DFT results

rev-vdW-DF2 predicts that In₂B₂N₃P (space group P-6m2) has a heat of formation of 1.81 eV/atom.
LAK gives Ga₅AlNSb₅ (space group Cm) (remark: doubtful: it includes the strain energy of another functional's geometry) a heat of formation of -0.08 eV/atom.
PBEsol predicts that LuInTe2 (space group I4/mcm) has a heat of formation of -0.67 eV/atom.
r2SCAN predicts that NiSi (space group Fm-3m) has a heat of formation of 0.12 eV/atom. In experiments on NiSi (Pnma), the formation enthalpy is -89.6 kJ/mol (298 K).
PBEsol gives rock-salt TaC (space group Fm-3m) a heat of formation of -0.68 eV/atom. Experimentally, it has a formation enthalpy of -144.1 kJ/mol (compiled thermochemical value).
r2SCAN+D3(BJ) predicts that Y₂Bi₂AsCl (space group P3m1) has a heat of formation of -0.84 eV/atom.
PBE gives KPb₂O₆I (space group Fm-3m) a heat of formation of -0.80 eV/atom.
PBEsol predicts that SrCaPI (space group P4/mmm) has a heat of formation of -1.25 eV/atom.
PBEsol predicts that CoAg (space group Pm-3m) has a heat of formation of 0.55 eV/atom.
PBE gives RuCo (space group R-3m) (remark: doubtful: it includes the strain energy of another functional's geometry) a heat of formation of 0.21 eV/atom.
PET-OMat-S (machine-learned potential) gives ScVSi₂ (space group Pmn2₁) a heat of formation of -0.58 eV/atom.
PBEsol predicts that Li2Cd2NP (space group R3m) has a heat of formation of -0.18 eV/atom.
rVV10 predicts that HfSi₃C₂Ge₂ (space group P3m1) has a heat of formation of 0.18 eV/atom.
PBEsol gives AlGa₃O₆ (space group Cm) a heat of formation of -2.26 eV/atom.
PBEsol gives GaNbCGe (space group R3m) a heat of formation of 0.44 eV/atom.
PBEsol predicts that Al2GeSiO7 (space group Cm) has a heat of formation of -2.60 eV/atom.
rev-vdW-DF2 gives Mn₂PBr (space group R3m) a heat of formation of -0.14 eV/atom.
PBE gives Mg₆ZnO₇ (space group R-3m) a heat of formation of -2.48 eV/atom.
AM05 predicts that Sn₄TaGe₃ (space group P3m1) (remark: doubtful: it includes the strain energy of another functional's geometry) has a heat of formation of 0.47 eV/atom.
PBEsol gives Hf₂Mo₃N₅ (space group I4/mmm) a heat of formation of -0.99 eV/atom.
PBE predicts that Pt₂Ni₂GeSi₃ (space group Pm) (remark: doubtful: it includes the strain energy of another functional's geometry) has a heat of formation of -0.50 eV/atom.
PBEsol gives PbCdSSe (space group R3m) a heat of formation of -0.51 eV/atom.
PET-OMat-S (machine-learned potential) predicts that SbB3N4 (space group P-6m2) (remark: doubtful: it includes the strain energy of another functional's geometry) has a heat of formation of 1.09 eV/atom.
PBE predicts that ZrPbGeSiO₈ (space group P2) has a heat of formation of -1.98 eV/atom.